Task: estimate the GGA-PBEsol result for chalcopyrite ZnSiP2 (ε_biax = +1% in the (001) plane).
Answer: volume per atom 18.9 Å3/atom

Q: What does r2SCAN+D3(BJ) give for K2BaTa2O7 (I4/mmm)?
A: The static relative permittivity is 35.9.

Task: estimate the PET-OMAD-S (machine-learned potential) result for SrZrO2Te (P4mm).
Answer: bulk elastic modulus 87 GPa

Task: estimate the HISS result for Au3Co2NiO6 (C2/m) (remark: not the ground state).
Answer: volume per atom 11.0 Å3/atom

Q: What does HSE give for MgHF (I212121)?
A: The theoretical band gap Eg is 6.19 eV.

Q: What does r²SCAN give for GeZr2O6 (Cm)?
A: The volume per atom is 12.5 Å3/atom.

Task: estimate the DFT-LDA result for AlNbO4 (P2/c) (+2% biaxial strain in the (100) plane, other dimensions held).
Answer: strain energy Es 10.61 meV atom⁻¹ and average in-plane stress (tensile positive) 8.836 GPa

Task: estimate the optPBE-vdW result for NaZn2AlTe4 (I-42m).
Answer: bulk elastic modulus 34 GPa

Q: What does r²SCAN give for Sn3O4 (P21/c) (uniaxial strain ε = +1% along [001])?
A: The theoretical band gap Eg is 2.09 eV.
Experiment gives Sn3O4 (P21/c) a band gap of 2.61 eV (nanostructure, diffuse reflectance).

Q: What does PET-OMat-S (machine-learned potential) give for CsKH2S2 (Pm) (-2% biaxial strain in the (100) plane)?
A: The volume per atom is 28.3 Å3/atom.

Task: estimate the PET-MAD-S 1.6 (machine-learned potential) result for AuCuIn4 (P4/mmm) (-0.5% biaxial strain in the (110) plane).
Answer: volume per atom 22.2 Å3/atom

Q: What does DFT-LDA give for Nb2Ta2CN3 (Pm)?
A: The density of states within about 0.2 eV of the Fermi energy is 0.406 states/eV per atom.

Q: What does HSE give for VMn3Sn2C2 (P3m1) (lattice fixed to that of VMn3Ga2C2)?
A: The density of states within about 0.2 eV of the Fermi energy is 0.310 states/eV per atom, the spin polarization around the Fermi energy is -8.30 % and the largest local magnetic moment (spin contribution) is 3.243 μ_B.

Q: What does HSE give for MgLu2GeO6 (R3) (ε_biax = +1.2% in the (0001) plane)?
A: The theoretical minimum direct band gap is 5.833 eV.

Task: estimate the GGA-PBEsol result for ordered W0.5Mo0.5Rh (Pmm2).
Answer: bulk elastic modulus 308 GPa

Task: estimate the r²SCAN result for Al3PAsSb (P3m1) (+0.8% biaxial strain in the (11-20) plane).
Answer: volume per atom 24.4 Å3/atom

Task: estimate the r²SCAN result for ordered Mg0.25Cd0.75 (I4/mmm).
Answer: phonon-limited basal-plane resistivity at 300 K 6.515 uOhm cm, phonon-limited resistivity along the c axis at 300 K 6.526 uOhm cm, electron-phonon interaction constant lambda 0.497 and mean free path le of conduction electrons at 300 K 13.68 nm
In the lab, Mg0.25Cd0.75 (ordered hcp, P63/mmc) shows an electron–phonon coupling constant of 0.33 (approximate, from point-contact EPI function, point-contact spectroscopy).

Task: estimate the r²SCAN result for CdPbSSe (R3m).
Answer: density 5.655 g/cm³, average nearest-neighbor distance 2.695 Å, unit-cell parameter a 4.275 Å, lattice constant c 47.95 Å and average distance from the Pb site to its 4 nearest neighbors 2.900 Å

Q: What does HSE give for ordered Si0.5Sn0.5 (P63mc)?
A: The volume per atom is 27.1 Å3/atom.

Q: What does r²SCAN give for Mg4GeSe5 (I4/m)?
A: The unit-cell parameter a is 8.722 Å, the lattice constant c is 5.508 Å, the density is 4.476 g/cm³, the average nearest-neighbor distance is 2.731 Å, the d_min(Se–first shell) is 2.725 Å and the first-shell Se bond distance (max.) is 2.806 Å.

Q: What does B3LYP give for In3AlPAs3 (Pmm2)?
A: The volume per atom is 27.3 Å3/atom.

Task: estimate the GGA-PBEsol result for AgGa (R-3m).
Answer: phonon-limited basal-plane resistivity at 300 K 8.039 uOhm cm, phonon-limited resistivity along the c axis at 300 K 10.95 uOhm cm, electron-phonon interaction constant lambda 0.668 and mean free path le of conduction electrons at 300 K 8.688 nm

Q: What does PET-OMat-S (machine-learned potential) give for MgAgGaSe2S (P1)?
A: The volume per atom is 25.0 Å3/atom.

Task: estimate the HSE result for ordered Ti0.2Zr0.8 (I4/m) (remark: without LO-TO splitting).
Answer: highest optical phonon frequency at Γ 194 cm^-1